Calculated properties

[LDA] NiAs-type BaO, -1.6% equibiaxial strain in (11-20): strong-absorption edge at α = 10 × 10⁴ cm⁻¹ = 3.610 eV, reflectance at 589 nm = 16.27 %, n at 589 nm = 2.352, optical extinction coefficient at a wavelength of 589 nm = 0.000, n at 193 nm = 2.285, optical extinction coefficient at a wavelength of 193 nm = 1.359; vs expt.: unstrained BaO (cubic, Fm-3m): refractive index = 1.9841 (single crystal, at 589 nm, 298 K)
[PBEsol] Y4In3GaO12 in P-1: ΔHf = -2.68 eV per atom
[PBEsol] Co4Cu5Ni in P2/m: net magnetic moment μ = 0.70 μB/atom
[r2SCAN] FeSb2O6 in P312, trigonal: volume = 11.3 Å³/atom
[r²SCAN-L] W4NbMo5 in P4/mmm, tetragonal (remark: doubtful): density of states N(E) averaged over approximately EF ± 0.2 eV = 0.601 states/eV per atom
[MS-B86bl] CaCuOTe in P4/nmm, tetragonal (remark: doubtful): density of states N(E) averaged over approximately EF ± 0.2 eV = 0.768 states/eV per atom
[MACE-MPA-0 (machine-learned potential)] Nb7C2N5 in Immm, Immm order with 43% unlike pairs: configurational energy relative to the ordered Immm structure containing 48% unlike pairs = 21.47 meV per atom
[SevenNet-0+D3(BJ) (machine-learned potential)] Al2SiO5 in Pnnm: ΔHf = -3.02 eV per atom; vs expt.: formation enthalpy = -2588.8 kJ/mol (andalusite, 298 K)
[WC] UPt4B in P6/mmm: net magnetic moment μ = 0.35 μB/atom
[rigid-ion Morse (force field)] cubic perovskite CaSnO3: volume = 12.9 Å³/atom; vs expt.: volume = 10.97 Å³/atom (diffraction)
[r2SCAN] double perovskite Sr2AlTaO6 in Fm-3m, cubic, [110] axis strained uniaxially by -1%: mass per unit volume = 6.757 g/cm^3, average nearest-neighbor distance = 2.079 Å, d_min(Sr–first shell) = 2.728 Å, first-shell Sr bond distance (max.) = 2.760 Å, average strain perpendicular to the loading direction = 0.237 %
[PBEsol] Pb3SeTe2 in Cmmm, orthorhombic, 2 GPa: volume = 27.4 Å³/atom
[r²SCAN-L] Na2WF6 in Immm, orthorhombic: ΔHf = -2.60 eV per atom
[LAK] Hf3MoC3N in Amm2, orthorhombic: density of states N(E) averaged over approximately EF ± 0.2 eV = 0.333 states/eV per atom
[TASK] Ga2SSe2 in Immm: density of states N(E) averaged over approximately EF ± 0.2 eV = 0.171 states/eV per atom
[rSCAN] CsRbAgAs in P21/m, on the lattice of CsRbAgSb: calculated band gap Eg = 0.90 eV
[HISS] ordered Mn2Pd4Mg0.5Zn0.5Bi in C2/m, monoclinic: volume = 16.7 Å³/atom
[r²SCAN+D3(BJ)-ATM] Zr3Se2 in I4/mmm, at 1.5 GPa: density of states N(E) averaged over approximately EF ± 0.2 eV = 0.326 states/eV per atom
[WC] Sc2BC2 in I4/mmm, tetragonal: density of states N(E) averaged over approximately EF ± 0.2 eV = 0.369 states/eV per atom
[PET-OMat-S (machine-learned potential)] Ba3SrFe2Se9 in P3m1, trigonal (remark: not the ground state): volume = 30.3 Å³/atom
[HSE06] CsMnVF6 in P312, trigonal: largest on-site spin moment = 4.645 Bohr magnetons
[HSE06] Mn2Ni4PtPd in Pmmm, orthorhombic, +2.25% equibiaxial strain in (001): density of states N(E) averaged over approximately EF ± 0.2 eV = 0.308 states/eV per atom, spin polarisation of the electronic states near the Fermi level = -14.73 %, largest on-site spin moment = 4.249 Bohr magnetons, total energy per atom referenced to zero strain = 1.211 meV per atom, mean in-plane stress (negative in compression) = 1.209 GPa
[rSCAN] HfNbLiCuSn4 in Pmm2, orthorhombic (remark: doubtful: it includes the strain energy of another functional's geometry): ΔHf = -0.17 eV per atom
[vdW-DF-C09] Zr4TaC3N2 in R-3m: calculated band gap Eg = 0.00 eV